Simulation summary

crystal; symmetry; measured; functional; mean atomic volume [Å^3/atom]
InWO4; Pnma; -; r2SCAN; 16.5
cubic Na4Tl4Al6Si6O24BrF; P23; -; r2SCAN; 16.5
In2Sb(PF6)2Cl3; P1; -; r²SCAN+rVV10; 19.7
orthorhombic SbP; Cmc21; -; r²SCAN+D4; 25.4
rhombohedral NaScTi2O6; R-3; -; PBE0; 13.3
hexagonal V4Au5N3; P-6m2; -; r2SCAN; 12.8
orthorhombic TiSn7O16; Immm; -; r²SCANh; 11.8
cubic ScCuSn; F-43m; -; HSE06; 20.0
orthorhombic ZrO2; Pca21; volume = 11.28 Å³/atom (diffraction); r2SCAN; 11.4
monoclinic HgMo3Se6; C2/m; -; r²SCAN+rVV10; 22.6
triclinic Bi7Mg5SiB15O40; P1; -; HSE06; 9.6
cubic Be4PoTe3; P-43m; -; r²SCAN+rVV10; 23.1